DFT results

zircon-type scandium phosphate by PBEsol -> a 6.585 angstrom, length of lattice vector c 5.787 angstrom, crystallographic density D_x 3.704 g/cm^3, avg. NN distance r_NN 1.646 angstrom, shortest O–neighbor distance in the first coordination shell 1.545 angstrom, first-shell O bond distance (max.) 1.545 angstrom; vs lab value: a = 6.573, c = 5.792 Å (powder X-ray diffraction), density = 3.71 g/cm³ (pretulite, calculated from X-ray cell)
ZrNbN2 in No. 123 by r2SCAN (remark: doubtful: it includes the strain energy of another functional's geometry) -> ΔE_f -1.49 eV per atom
InAlAsSb in No. 160 by PBE -> crystallographic density D_x 4.736 g/cm^3, avg. NN distance r_NN 2.644 angstrom, a 4.361 angstrom, length of lattice vector c 21.61 angstrom, average distance from the As site to its 4 nearest neighbors 2.627 angstrom
Zn3P2O8 in No. 15, +2.4% uniaxial strain along [001], other dimensions held by PBE -> strain energy 1.163 meV atom⁻¹, uniaxial stress (tension positive) 1.544 GPa
H2TeO3 in No. 1 by r2SCAN -> electron effective mass 0.86 m₀
tricobalt tetrasulfide (Co3S4) in No. 227 by r2SCAN -> electronic density of states near the Fermi level (within about 0.4 eV) 0.670 states/eV per atom
K3NiV2O8 in No. 164 by r2SCAN -> maximum site-projected spin moment 1.900 μ_B
GeGa2Te4 in No. 119 by PBE (remark: doubtful: it includes the strain energy of another functional's geometry) -> ΔE_f -0.04 eV per atom